| crystal | symmetry | case | functional | result | lab value |
|---|---|---|---|---|---|
| Bi2Sb4SeTe8 | P3m1 | - | r2SCAN+D3(BJ) | electron effective mass m* 0.29 m_e | - |
| Hf2OCl5 | I4/mmm, no. 139 | biaxially strained by -2% in the (001) plane | mBEEF | average DOS within approximately ±0.2 eV of the Fermi level 0.303 states/eV per atom | - |
| Mg4Zn3CdSe8 | C2, no. 5 | +4.5% strain applied along the [001] axis | DFT (PBEsol) | volume per atom 25.2 A^3/atom | - |
| CuGa3 | Cmmm, no. 65 | - | DFT (PBEsol) | calculated electronic band gap 0.00 eV | - |
| wurtzite CdS | P63mc | +1% biaxial strain in the (10-10) plane | DFT (PBEsol) | volume per atom 25.0 A^3/atom | unstrained CdS (P63mc): volume = 25.12 Å³/atom (diffraction) |
| InGaV2O8 | P-1, no. 2 | - | PBEsol+U | calculated electronic band gap 2.04 eV | - |
| BeHg3S4 | P-43m, no. 215 | external pressure of 1 GPa | HSE06 hybrid DFT | calculated electronic band gap 1.41 eV | - |
| CsTaAs2O8 | C2/m | -0.5% biaxial strain in the (010) plane | DFT (PBEsol) | volume per atom 17.8 A^3/atom | - |